DFT results

crystal; space group; case; measured; method; remark; result
CuMnSb; No. 129; -; -; GGA-PBEsol; doubtful: the cell is unstable against strain in DFT; "C11 83.55 GPa; C12 131.2 GPa; C13 101.7 GPa; C33 172.1 GPa; C44 53.13 GPa"
BaCu2Al; No. 166; +2.25% uniaxial strain along [0001]; -; DFT-LDA; -; "D(E) averaged from about 0.2 eV below to about 0.2 eV above EF 0.499 states/eV per atom; average Fermi velocity 5.833 10⁵ m/s; E_strain 2.659 meV per atom; uniaxial tensile stress (negative in compression) 1.868 GPa"
Zn5S4Te; No. 119; -; -; GGA-PBEsol; -; min. optical phonon freq. at Γ (imag. as negative) 49.07 1/cm
KRb3Li2Bi2; No. 6; -; -; r²SCAN; -; electron band mass 0.14 m₀
BaAuIn; P-6m2; -; -; PET-MAD-S 1.6 (machine-learned potential); without LO-TO splitting; highest-frequency Γ mode without LO–TO splitting 130 1/cm
YHf2Rh3; P4/mmm; -; -; GGA-PBEsol; -; min. optical phonon freq. at Γ (imag. as negative) 54.07 1/cm
In4AlPAs4; No. 44; -; -; GW (G₀W₀@PBE); -; theoretical lowest direct bandgap 0.802 eV
nitrogen; No. 136; -; N2 (Pa-3): optical gap = 8.5 eV (film, 6 K, VUV absorption); DD-RSH-CAM; -; theoretical lowest direct bandgap 14.97 eV
MgGa2GeN4; No. 121; -; -; GGA-PBEsol; without LO-TO splitting; highest-frequency Γ mode without LO–TO splitting 708 1/cm
B2 rhodium aluminide; -; -; -; HSE; -; theoretical energy band gap 0.00 eV
Zr3Co4Ge4; No. 71; -1.6% biaxial strain in the (001) plane; -; r2SCAN+rVV10; -; "D(E) averaged from about 0.4 eV below to about 0.4 eV above EF 0.642 states/eV per atom; E_strain 8.673 meV per atom; average in-plane normal stress (+ tensile, − compressive) -6.214 GPa"
Al3GaO4; No. 1; -1.2% uniaxial strain along [001]; -; HSE12; -; theoretical energy band gap 3.73 eV